{"compound": "Fe3F8", "space_group": "P-1", "method": "r²SCAN+U", "calculated direct band gap [eV]": 0.90}
{"compound": "LiBaSb", "space_group": "P63/mmc, hexagonal", "method": "r²SCAN+rVV10", "calculated direct band gap [eV]": 1.22}
{"compound": "Na3TaS4", "space_group": "P-43m, cubic", "method": "HSE06", "calculated direct band gap [eV]": 4.40}
{"compound": "La4O4(O2)F2", "space_group": "Cmm2", "method": "r²SCAN", "calculated direct band gap [eV]": 3.01}
{"compound": "powellite (CaMoO4)", "method": "r²SCAN+U", "calculated direct band gap [eV]": 3.85, "measured": "band gap 4.5 eV (tetragonal scheelite, single crystal, optical absorption)"}
{"compound": "TlI", "space_group": "I4/m, tetragonal", "method": "HSE06", "calculated direct band gap [eV]": 2.69, "measured": "TlI (Cmcm): band gap 2.8 eV"}
{"compound": "MgZrS2", "space_group": "P63/mmc, hexagonal", "method": "PBE", "calculated direct band gap [eV]": 1.03}
{"compound": "GaTeI", "space_group": "Pnma, orthorhombic", "method": "HSE06", "calculated direct band gap [eV]": 2.41}
{"compound": "cubic Sr2Si", "method": "HSE06", "calculated direct band gap [eV]": 0.77}
{"compound": "CoO2", "space_group": "P-62c, hexagonal", "method": "r²SCAN+U", "calculated direct band gap [eV]": 1.15}
{"compound": "CdSnTeO6", "space_group": "P312", "method": "HSE06", "calculated direct band gap [eV]": 3.72}
{"compound": "Na2Li2Sn3S8", "space_group": "P-4, tetragonal", "method": "HSE06", "calculated direct band gap [eV]": 3.00}
{"compound": "KTl2Ag3S3", "space_group": "P4/nmm, tetragonal", "method": "HSE06", "calculated direct band gap [eV]": 1.52}
{"compound": "Sr2ZnO2Cl2", "space_group": "I4/mmm, tetragonal", "method": "HSE06", "calculated direct band gap [eV]": 5.07}
{"compound": "CdPt(CN)4", "space_group": "Immm", "method": "r²SCAN", "calculated direct band gap [eV]": 2.23}
{"compound": "LiTlZnSe2", "space_group": "P3m1", "method": "HSE06", "calculated direct band gap [eV]": 1.59}